| Crystal | Symmetry | Case | Method | Remark | Result | lab value |
|---|---|---|---|---|---|---|
| Sc3La2P4As | #44 | +1.6% (010) biaxial strain | r2SCAN | without LO-TO splitting | top zone-centre optical mode 315 1/cm | - |
| Zn2Cd2CaTe5 | #160 | -1.5% [0001] uniaxial strain | RS-DDH | - | computed bandgap energy 1.64 eV | - |
| Zr3C2N | #139 | - | r2SCAN | - | DOS near E_F (about ±0.2 eV) 0.208 states/eV per atom; Hill-averaged shear modulus G_H 184.1 GPa; E_Hill 440.9 GPa; elastic tensor component C11 480.7 GPa; elastic tensor component C12 135.1 GPa; elastic tensor component C13 111.7 GPa | - |
| MgZnO2 | I41/amd | at 2.5 GPa | r2SCAN | - | relative volume variation -1.367 % | - |
| TaTi2GeSi5 | #5 | - | LDA | - | mean atomic volume 14.1 Å3/atom | - |
| Au2AsPO8 | #5 | - | WC | doubtful: it relaxed to a cell whose proportions differ from the given one's by over 8% | formation energy -1.00 eV atom⁻¹ | - |
| Nb2W2Si3Ge | #6 | - | r2SCAN | - | DOS near E_F (about ±0.2 eV) 0.439 states/eV per atom | - |
| CaCu2Si2N | Fmmm | - | LDA | - | mean atomic volume 14.1 Å3/atom | - |
| Cs2ZrCl6 (cesium zirconium chloride) | #164 | +0.5% [1-100] uniaxial strain | PBEsol | - | computed bandgap energy 3.61 eV | Cs2ZrCl6 (Fm-3m): optical gap 4.77 eV (nanostructure, UV-visible absorption onset) |
| ZrIr2Ga | I4/mmm | - | MACE-MPA-0 (machine-learned potential) | - | bulk modulus B_0 220 GPa | - |
| Bi2Ba2O2S3 | #12 | -2.25% (100) biaxial strain, out-of-plane dimension fixed | r2SCAN | - | avg. NN distance r_NN 2.426 Å; minimum first-shell distance around O 2.063 Å; distance from O to its farthest first-shell neighbor 2.063 Å | - |
| Ba3Sb2S4Te2 | #166 | - | rVV10 | - | lowest zone-center optical phonon frequency (negative if imaginary) 22.26 1/cm | - |
| Al3PtNi2 | #65 | at the lattice parameters of Ni2CuAl3 | PBEsol | without LO-TO splitting | top zone-centre optical mode 388 1/cm | - |
| LiCuHfBr6 | R3 | - | PBEsol | - | bulk modulus B_0 10 GPa | - |
| half-Heusler IrZrSb | - | - | r2SCAN | - | formation energy -1.13 eV atom⁻¹ | - |
| SnCa3Sr3S8 | #166 | [11-20] axis strained by +3%, remaining dimensions unchanged | r²SCAN+D3(BJ)-ATM | - | elastic strain energy 6.389 meV per atom; σ_uniaxial (tensile > 0) 2.554 GPa | - |
| Al6AgLa | #123 | - | r²SCAN-L | - | DOS near E_F (about ±0.2 eV) 0.259 states/eV per atom | - |
| Pt2NbSSe5 | #156 | - | LDA | - | DOS near E_F (about ±0.2 eV) 0.302 states/eV per atom | - |
| TiZnAl | P-6m2 | on the lattice of TiZnGa | SevenNet-l3i5 (machine-learned potential) | - | lowest zone-center optical phonon frequency (negative if imaginary) 126.0 1/cm | - |
| MnAg2SiS3Se | #8 | - | PBEsol | - | S-wave velocity of the polycrystalline material 1.915 km/s; elastic Debye temperature θ_D 232.4 K | - |
| L21 GaCo2Ta | - | -3.6% (001) biaxial strain | PET-OMat-S (machine-learned potential) | - | mean atomic volume 13.0 Å3/atom | unstrained GaCo2Ta (Fm-3m): volume 12.99 Å³/atom (diffraction) |
| NiNb | #123 | - | HISS | without LO-TO splitting | top zone-centre optical mode 244 1/cm | - |
| Pb3SiO8 | #71 | - | SCAN+rVV10 | - | computed bandgap energy 0.00 eV | - |
| Rb3Br2Cl | #63 | at the lattice parameters of Cs3Br2Cl | r2SCAN | without LO-TO splitting | top zone-centre optical mode 90 1/cm | - |
| SrCaF4 | I41/amd | - | PET-MAD-S 1.6 (machine-learned potential) | - | mean atomic volume 14.8 Å3/atom | - |
| GaInSb2 | #10 | - | PET-MAD-S 1.6 (machine-learned potential) | doubtful | Hill-averaged shear modulus G_H 17.75 GPa; E_Hill 47.47 GPa; isotropic Poisson ratio (VRH) 0.337; aggregate compressional wave velocity V_P 3.271 km/s; S-wave velocity of the polycrystalline material 1.621 km/s; elastic Debye temperature θ_D 182.1 K | - |
| Mg3CaO2S2 | #5 | - | DSH | - | computed bandgap energy 4.60 eV | - |
| Cu2NaPSe2S2 | #42 | - | PBEsol+U | - | CBM effective mass 0.22 m₀ | - |
| TlAlSb2 | #122 | - | PET-MAD-S 1.6 (machine-learned potential) | - | bulk modulus B_0 45 GPa | - |
| RbO2Cl | #63 | -0.5% (001) biaxial strain | r²SCAN+D4 | - | computed bandgap energy 2.84 eV | - |
| ScW5 | Cmmm | - | PBEsol | - | lowest zone-center optical phonon frequency (negative if imaginary) 142.3 1/cm; λ 0.369; conduction-electron mean free path at 300 K 11.61 nm | - |
| NiRu2 | P-3m1 | on the lattice of NiCu2 | r2SCAN | - | computed bandgap energy 0.00 eV | - |